Calculations on a free-standing 2D crystal of Zr2N2ClBr with HSEsol yield a calculated largest energy gap near the Fermi level of 2.757 eV and a calculated gap between the highest occupied and lowest unoccupied levels of 2.757 eV.
Calculations on LaAlNb2O8 (space group Cm) with vdW-DF-C09 yield an average volume per atom of 14.3 Å³ per atom.
Calculations on monoclinic SrCaZr2Nb4O16 (space group C2, #5) with rSCAN (remark: doubtful: it includes the strain energy of another functional's geometry) yield an enthalpy of mixing ΔH_mix from the C2 end members CaZrNb2O8 and SrZrNb2O8 of 1.657 meV atom⁻¹.
With PBEsol, we obtain for FeSO4F (space group C2/c) (remark: not the ground state; doubtful) a unit-cell edge length b of 7.159 Å. In the lab, FeSO4F (C2/c) shows a = 7.365, b = 7.09, c = 7.368 Å (2 K, neutron powder diffraction, on the paper's own axes).
Calculations on a neutral N vacancy (site 8 of 8) in monoclinic Ge2SiN4 (space group Pm, #6) (28-atom supercell) with LDA (remark: doubtful) yield a total magnetization of the cell of 0.243 μB and a highest spin moment of any atom of 0.050 μB.
With PBEsol, we obtain for the (1 0 0) face of orthorhombic ordered Si0.5Sn0.5 (space group Ama2, #40) (H-terminated 8.4 Å slab) an electron affinity of 3.62 eV.
With PBE, we obtain for the (0 0 1) face of orthorhombic TaW2 (space group Fmmm, #69) (film thickness 13.6 Å) a N(E) within ~0.2 eV of EF of 0.631 states/eV per atom.
With rev-vdW-DF2, we obtain for the (0 1 0) face of monoclinic TaW (space group P2/m, #10) (film thickness 6.8 Å) a N(E) within ~0.2 eV of EF of 0.939 states/eV per atom.
With PBEsol, we obtain for Nb substituting for W in WPt2 (space group Immm) (1 in 9) a N(E) within ~0.4 eV of EF of 0.509 states/eV per atom.
With PBEsol, we obtain for the (11-20) surface of Mg3ZnO4 (space group R-3m) (6.0 Å film) an ionization potential (IP) of 4.81 eV.
With PBE+D3(BJ), we obtain for trigonal TiSnPtSe6 (space group P3m1, #156) a N(E) within ~0.4 eV of EF of 0.277 states/eV per atom.
Calculations on the (11-20) face of trigonal MgGeN2 (space group P3m1, #156) (film thickness 8.0 Å) with HSE06@PBE yield a calculated Eg (direct) of 2.060 eV. Measurements on MgGeN2 (Pna21) find a band gap of 4.28 eV (film, optical transmittance).
Calculations on cubic NbC with PBEsol yield an average volume per atom of 11.0 Å³ per atom. In experiments on it, the volume is 11.16 Å³/atom (diffraction).
Calculations on the (0001) face of C40 MoSi2 (film thickness 11.0 Å) with PBEsol yield a mean nearest-neighbor separation of 2.501 Å, a geometric slab thickness excluding atomic radii of 8.839 Å and a shortest interatomic distance of 2.437 Å.
With PBE+D3(BJ), we obtain for a neutral S vacancy (site 4 of 4) in Mo3ReS8 (space group Imm2) (24-atom cell, from the pure elements) a defect formation enthalpy ΔHf of 2.00 eV.
With PW91, we obtain for monoclinic GeCSi14 (space group Pm, #6) (remark: doubtful: it includes the strain energy of another functional's geometry) an enthalpy of mixing ΔH_mix from the Pm end members CSi7 and GeSi7 of 20.40 meV atom⁻¹.